Calculations on Co2Na7O6 (C2/c, monoclinic) with r2SCAN+rVV10 yield an atomization energy per atom of 3.79 eV per atom. Measurements on K2Hg(CN)4 (Fd-3m) find a volume of 23.61 Å³/atom (diffraction). Calculations on K2Hg(CN)4 (Fd-3m) with r2SCAN+D4 yield a volume per atom of 23.7 Å³/atom. Calculations on Fe2(SeO3)3 (P63/m) with BLYP yield a spin magnetic moment μ_S on the iron atom of 3.65 μB. When InN (P63mc) is measured, the C33 is 265 GPa (film, grazing-incidence inelastic x-ray scattering), the C44 is 55 GPa (film, grazing-incidence inelastic x-ray scattering) and the C66 is 58 GPa (film, grazing-incidence inelastic x-ray scattering). With BEEF-vdW, we obtain for wurtzite InN (P63mc) an elastic stiffness constant C33 of 200 GPa, an elastic stiffness constant C44 of 46.6 GPa and an elastic stiffness constant C66 of 53.3 GPa. Calculations on calcite-type FeBO3 (R-3c) with r2SCAN yield an atomization energy per atom of 5.97 eV per atom. In experiments on Pb3Zr5 (P63/mcm), the formation enthalpy is -404 kJ/mol (give or take 0.032, by direct synthesis calorimetry). With HSEsol, we obtain for Pb3Zr5 (P63/mcm, hexagonal) a ΔE_f of -0.44 eV per atom. With vdW-DF-cx, we obtain for spinel cadmium chromite a spin magnetic moment μ_S on the chromium atom of 2.36 μB. Calculations on manganese phosphorus trisulfide (MnPS3) (C2/m, monoclinic) with rev-vdW-DF2 yield a volume per atom of 20.1 Å³/atom.